DFT results

- rhombohedral SnSi3 (R3m): HSE06@PBE calculated smallest direct gap 0.930 eV
- rutile SnO2(100) surface (P42/mnm), 11.9 Å thick: HSEsol calculated smallest direct gap 3.075 eV; vs measured: bulk SnO2 (P42/mnm): band gap = 3.6 eV (300 K, optical)
- In2Ga3As4Sb (R3m), (11-20) surface, 6.3 Å film: DFT (r2SCAN) calculated smallest direct gap 0.795 eV
- trigonal InGaSb2(11-20) surface (P3m1), 4.4 Å thick: AM05 calculated smallest direct gap 1.387 eV; vs measured: bulk Ga0.5In0.5Sb (alloy, F-43m): band gap = 0.34 eV
- SnSSe (C2/m), sheet, 1 layer: PBE+D3 calculated smallest direct gap 0.995 eV
- 2H-ZnS(11-20) surface, 3.8 Å thick: DFT-PBEsol calculated smallest direct gap 3.164 eV; vs measured: bulk ZnS (2H, P63mc): band gap = 3.91 eV (2 K, gap at Gamma)
- tetragonal HfZrO4(110) surface (I41/a), 5.4 Å thick: DFT-PBE calculated smallest direct gap 2.851 eV
- monoclinic SiGe(010) surface (Cm), H-capped slab of thickness 6.0 Å: DFT-PBE calculated smallest direct gap 1.434 eV
- rutile HfO2(001) surface, 4.8 Å thick: HSE06@PBE calculated smallest direct gap 4.109 eV; vs measured: bulk HfO2 (phase not stated): smallest direct gap = 5.9 eV
- monoclinic PtPdS4 (P2/m), 2D slab, number of layers: 2: PBE+D3(BJ) calculated smallest direct gap 0.637 eV
- rhombohedral InGaSe2 (R3m): hybrid DFT (HSE06) calculated smallest direct gap 0.977 eV
- monoclinic AlGaAs2(010) surface (Cm), 7.9 Å thick: PBE+D3(BJ) calculated smallest direct gap 1.733 eV
- monoclinic Ag2AlGaAs2I2 (C2): PBEsol+D3 calculated smallest direct gap 0.729 eV
- BaHfN2 (R3m), (11-20) surface, 7.3 Å film: hybrid DFT (HSE06) calculated smallest direct gap 1.377 eV; vs measured: bulk BaHfN2 (P4/nmm): smallest direct gap = 2.18 eV (298 K, diffuse reflectance)
- diamond cubic Si(110) surface, H-capped slab of thickness 9.6 Å: rSCAN calculated smallest direct gap 1.271 eV; vs measured: bulk Si (diamond, Fd-3m): smallest direct gap = 3.4 eV (approximate)
- chalcopyrite CdSnAs2(110) surface, 4.3 Å thick: DFT-PBE calculated smallest direct gap 1.174 eV; vs measured: bulk CdSnAs2 (chalcopyrite, I-42d): band gap = 0.26 eV (0 K)
- alpha-Sn(111) surface (Fd-3m), H-capped slab of thickness 3.8 Å: DFT-PBEsol calculated smallest direct gap 0.681 eV; vs measured: bulk Sn (α, Fd-3m): band gap = 0.0 eV (0 K)
- BN (P-6m2), sheet, 2 layers: HSE06@PBE calculated smallest direct gap 5.932 eV; vs measured: BN (hexagonal (layered), P63/mmc): smallest direct gap = 6.42 eV (film, 300 K, photocurrent excitation spectroscopy)
- orthorhombic Li2AgSb(100) surface (Cmcm), 4.0 Å thick: HSE06@PBE (remark: doubtful: the step to a band edge, which was taken from another method's bands, may not hold here) calculated smallest direct gap 0.670 eV
- rock-salt BaO (Fm-3m), (110) surface, 6.0 Å film: HSE06@PBE calculated smallest direct gap 2.238 eV; vs measured: bulk BaO (NaCl type, Fm-3m): smallest direct gap = 3.98 eV (single crystal, 2 K, direct gap at X point)
- tetragonal SrCaTi2O6(100) surface (I-42m), 10.8 Å thick: DFT (r2SCAN) calculated smallest direct gap 3.014 eV
- hexagonal TiSiC2(11-20) surface (P63mc), 8.0 Å thick: DFT-PBEsol calculated smallest direct gap 0.906 eV
- trigonal AlBP2(11-20) surface (P3m1), 3.5 Å thick: GLLB-SC calculated smallest direct gap 2.451 eV
- monoclinic In3GaSe3S (Pm): DFT (LDA) calculated smallest direct gap 0.348 eV